First-principles data

According to DFT (r2SCAN), DyFeO3 orthoferrite (remark: 4f moments left out) has a spin moment of Fe of 3.80 μB. At the revPBE+D3 level, wüstite (FeO) shows a spin moment of Fe of 3.32 μB. In experiments on FeO (Fm-3m), the ordered moment is 4.03 μB (for Fe, for the composition Fe₀.₉₉O, at 8 K, by neutron diffraction, on a powder). At the r2SCAN+D3 level, orthorhombic FeSiO3 (Pbca, #61) (remark: D3 may have made this false) shows a spin moment of Fe of 3.46 μB. According to LAK, daubréelite (FeCr2S4) has a spin moment of Fe of 3.41 μB and a spin moment of Cr of 2.82 μB. Experiment gives FeCr2S4 (Fd-3m) an ordered moment of 3.69 μB (for Fe, at 4 K, by neutron diffraction, on a powder) and an ordered moment of 2.9 μB (for Cr, at 4.2 K, by neutron diffraction, on a powder). At the PBE+U level, schreibersite (Fe3P) shows a spin moment of Fe of 2.89 μB. When it is measured, the ordered moment is 1.25 μB (Fe3P type, for Fe, Fe(III) site, neutron diffraction). According to r2SCAN+D3, double perovskite Cs2NaFeCl6 has a spin moment of Fe of 4.00 μB. In the lab, Cs2NaFeCl6 (Fm-3m) shows an ordered moment of 3.4 μB (for Fe, 1.5 K, neutron powder diffraction). According to DFT-LDA, chalcopyrite AgFeSe2 has a spin moment of Fe of 2.60 μB. According to PBE0, BaFe2Se3 (Pnma) has a spin moment of Fe of 3.42 μB. In the lab, BaFe2Se3 (Pnma) shows an ordered moment of 2.8 μB (orthorhombic Pnma, powder, for Fe, neutron scattering). According to r2SCAN+D3, schafarzikite (FeSb2O4) (remark: D3 may have made this false) has a spin moment of Fe of 3.41 μB. Experimentally, it has an ordered moment of 3.8 μB (for Fe, 4.2 K). According to r2SCAN+D3, ilmenite FeTiO3 has a spin moment of Fe of 3.50 μB. Measurements on it find an ordered moment of 4 μB (for Fe, approximate, neutron diffraction). According to r2SCANh, θ-Fe4Al13 has a spin moment of Fe of 1.94 μB. According to hybrid DFT (HSE06), trigonal RbFeMo2O8 (P-3m1, #164) has a spin moment of Fe of 4.09 μB. Experimentally, RbFeMo2O8 (P-3) has an ordered moment of 3.9 μB (for Fe, 2 K, neutron diffraction).